Calculated properties

Sc2HgO2Te2 (R3m); PBE+D3(BJ); crystal density: 6.291 g/cm³; average nearest-neighbor distance: 2.372 angstrom; a-axis lattice constant: 3.587 angstrom; c: 41.04 angstrom; average first-shell bond length around the O site: 2.278 angstrom
W2MoS6, 2D sheet; PBEsol; a-axis lattice constant: 3.143 angstrom; length of lattice vector b: 16.33 angstrom; average nearest-neighbor distance: 2.395 angstrom; thickness between the outermost atoms: 3.135 angstrom; shortest S nearest-neighbour distance: 2.390 angstrom; longest S–neighbour distance in the first coordination sphere: 2.401 angstrom
MgCdSiGeO6 (R3), +0.75% biaxial strain parallel to (0001); PBE; ΔE vs. the undeformed cell: 1.421 meV per atom; average in-plane normal stress (+ tensile, − compressive): 3.217 GPa
LiAg2Al (Pm-3m); PBEsol+D3(BJ) (remark: doubtful: it includes the strain energy of another functional's geometry); energy relative to the Fm-3m ordering: 63.60 meV per atom
TaMo2GeSi5 (Cm); MACE-MPA-0 (machine-learned potential); lowest optical phonon frequency at Γ (imaginary shown as negative): 144.4 1/cm
bismuth(III) selenide, 2D sheet; HSE06@PBE; calculated lowest direct bandgap: 1.743 eV
Gd4Co7Ge6 (Im-3m); PBE+U; highest spin moment of any atom: 6.900 μ_B
SiSn (I-4m2); GFN1-xTB (tight binding); cell volume per atom: 27.1 Å³/atom
CdHgZnSe3 (P3m1); PBEsol; lowest optical phonon frequency at Γ (imaginary shown as negative): 22.74 1/cm
MgFeO3 (R-3), +2% [0001] uniaxial strain, lateral dimensions fixed; PBEsol; DOS within ~0.2 eV of EF: 0.571 states/eV per atom; spin polarization near the Fermi level: -100 %; highest spin moment of any atom: 1.593 μ_B; ΔE vs. the undeformed cell: 3.088 meV per atom; longitudinal stress in uniaxial tension (+) or compression (−): 5.116 GPa
orthorhombic tridymite (silica) (C222_1); RPBE; calculated lowest direct bandgap: 6.081 eV [measured: SiO2 (P42/mnm): optical gap 8.75 eV (single crystal, 290 K, optical absorption threshold)]
MnSbTe3 (C2/m); LDA; net magnetization: 0.00 Bohr magnetons per atom
Hf2SnSiO8 (I-4m2), -1% biaxial strain in the (100) plane; PBE; c: 6.353 angstrom; crystal density: 7.274 g/cm³; average nearest-neighbor distance: 1.842 angstrom; shortest Hf nearest-neighbour distance: 2.051 angstrom; longest Hf–neighbour distance in the first coordination sphere: 2.221 angstrom; strain perpendicular to the (100) plane: 0.747 %
CdHgSeTe (P3m1); Stillinger-Weber (force field); cell volume per atom: 30.9 Å³/atom
hexagonal nickel antimonide, +2% biaxial strain parallel to (0001); PBEsol; DOS within ~0.2 eV of EF: 0.568 states/eV per atom; avg. Fermi velocity vF: 5.675 10⁵ m/s; ΔE vs. the undeformed cell: 8.278 meV per atom; average in-plane normal stress (+ tensile, − compressive): 3.893 GPa
Zr2Ti3N5 (R-3m); PET-MAD-S 1.6 (machine-learned potential); cell volume per atom: 10.6 Å³/atom